Simulation summary

Sr₂ZrPtO₆ (space group I4/m, tetragonal) was studied in N12-SX, where its calculated min. direct gap equals 3.602 eV.

Rb₂KAg₃Sb₂ (space group R3̄m, rhombohedral) was studied in r²SCAN, where its calculated min. direct gap equals 1.657 eV.

Within evGW@r²SCAN, ZrGa2F8 (space group C2/m) (on the lattice of TiGa2F8) is found to have a calculated min. direct gap of 8.498 eV.

Within rVV10, C₇H₉NO₆S (space group P1̄, triclinic) (at 1.5 GPa) is found to have a calculated min. direct gap of 3.075 eV.

C₅H₃Br₂N (space group Fmm2, orthorhombic) was studied in HSE06+D3(BJ), where its calculated min. direct gap equals 4.855 eV and its hole effective mass (harmonic mean over directions) equals 1.315 m_0.

C₃F₆ (space group P1̄, triclinic) (at 4 GPa) was studied in DD-r²SCANH, where its calculated min. direct gap equals 9.547 eV.

Within DFT-LDA, LiGaC (space group P6₃/mmc, hexagonal) is found to have a calculated min. direct gap of 1.739 eV.

Cd₄Hg₂SeSTe₄ (space group C222, orthorhombic) was studied in HSE, where its calculated min. direct gap equals 0.762 eV.

Sr₂GaSe₄ (space group P2₁/c, monoclinic) was studied in TASK, where its calculated min. direct gap equals 1.492 eV.

Within evGW0@r²SCAN, Ag₂InF₅ (space group Cmcm, orthorhombic) (+0.5% biaxial strain in the (010) plane) is found to have a calculated min. direct gap of 4.437 eV.

Within HSE, LiPbCoH₆ (space group P3m1, trigonal) is found to have a calculated min. direct gap of 3.235 eV.

Pb₃MoO₆ (space group C2/m, monoclinic) (-3% biaxial strain in the (001) plane) was studied in EV93, where its calculated min. direct gap equals 1.209 eV.

Within MGGAC, In₂GaBNP₃ (space group P1, triclinic) is found to have a calculated min. direct gap of 0.665 eV.

cubic perovskite cesium lead chloride (-3% biaxial strain in the (001) plane) was studied in GW (G0W0 from LDA), where its calculated min. direct gap equals 2.597 eV.

Within mTASK, Sc2GeO4 (space group R-3m) (at 6 GPa) is found to have a calculated min. direct gap of 3.216 eV.

Within optPBE-vdW, Pb2SnS3 (space group Amm2) (-1.5% uniaxial strain along [001], other dimensions held) is found to have a calculated min. direct gap of 0.815 eV.

Within HSE, Ga3N2As (space group R32) is found to have a calculated min. direct gap of 2.728 eV and a hole effective mass (harmonic mean over directions) of 1.649 m_0.

Within HSE06@PBE, Cs3AuGe4 (space group Pmmn) (+2.4% biaxial strain in the (001) plane, other dimensions held) is found to have a calculated min. direct gap of 1.423 eV.

Within HSE12s, SiSb₄Te₇ (space group P3̄m1, trigonal) is found to have a calculated min. direct gap of 0.465 eV.

Within AM05, O3-NaScO2 (space group R-3m) (+6.75% shear strain between [0001] and [1-100]) is found to have a calculated min. direct gap of 4.625 eV.

Within RS-DDH, Cs₂InSb (space group P2₁/m, monoclinic) (-0.5% uniaxial strain along [010]) is found to have a calculated min. direct gap of 0.968 eV.

Cd₂STe (space group I4̄2d, tetragonal) was studied in GGA-PBEsol, where its calculated min. direct gap equals 0.692 eV.

In₂F₃ (space group C2/m, monoclinic) (-0.75% biaxial strain in the (001) plane) was studied in vdW-DF, where its calculated min. direct gap equals 2.129 eV.

Within SCAN, BeO (space group P42/mnm) (+3% biaxial strain in the (100) plane) is found to have a calculated min. direct gap of 7.662 eV. When unstrained BeO (wurtzite, P63mc) is measured, the band gap is 10.6 eV.